AlB3N3As in Pmm2
functional: PBE+D3(BJ)
mean atomic volume: 17.5 Å^3/atom

MgZn2O3 in P3m1, (0001) in-plane biaxial strain of +3%
functional: PET-OMAD-S (machine-learned potential)
mean atomic volume: 12.1 Å^3/atom

wurtzite CdTe in P63mc
functional: Stillinger-Weber (force field)
mean atomic volume: 34.0 Å^3/atom
lab value: CdTe (F-43m): volume = 34.01 Å³/atom (diffraction)

SrRuO3 in I4/mcm, +1.5% biaxial strain in the (110) plane
functional: PBEsol
mean atomic volume: 12.2 Å^3/atom
lab value: unstrained SrRuO3 (Pnma): volume = 12.08 Å³/atom (diffraction)

SrPbZr2O6 in P4/mmm
functional: MACE-MPA-0 (machine-learned potential)
mean atomic volume: 14.8 Å^3/atom

ordered AlP0.75As0.25 in Pm
functional: WC
mean atomic volume: 21.3 Å^3/atom

zinc-blende VN
functional: PW91
remark: not the ground state
mean atomic volume: 11.1 Å^3/atom
lab value: VN (Fm-3m): volume = 8.79 Å³/atom (diffraction)

Sr4ScNbSe8 in C2/m, at 6 GPa
functional: PET-OMAD-S (machine-learned potential)
mean atomic volume: 25.3 Å^3/atom

LiCaSn2 in F-43m
functional: PBEsol
mean atomic volume: 25.4 Å^3/atom

Si8C7Ge in Pm, +0.75% [010] uniaxial strain
functional: PBEsol
mean atomic volume: 11.4 Å^3/atom

Ca2LaTaN4 in I-4m2, at 6 GPa
functional: PBEsol
mean atomic volume: 13.6 Å^3/atom

InGaPAs in R3m
functional: PBEsol
mean atomic volume: 24.1 Å^3/atom

Ni4In7Sb in R3m, (0001) in-plane biaxial strain of +2.4%
functional: CHGNet 0.3.0 (machine-learned potential)
mean atomic volume: 20.1 Å^3/atom

Mg7ZnSe6Te2 in Amm2
functional: PBEsol
mean atomic volume: 27.2 Å^3/atom

Co3Ni in P2/m
functional: EAM (force field)
mean atomic volume: 11.2 Å^3/atom

In3AuSn in Cm, -2% uniaxial strain along [010]
functional: MACE-MPA-0 (machine-learned potential)
remark: doubtful: it relaxed to a cell whose proportions differ from the given one's by over 8%
mean atomic volume: 25.7 Å^3/atom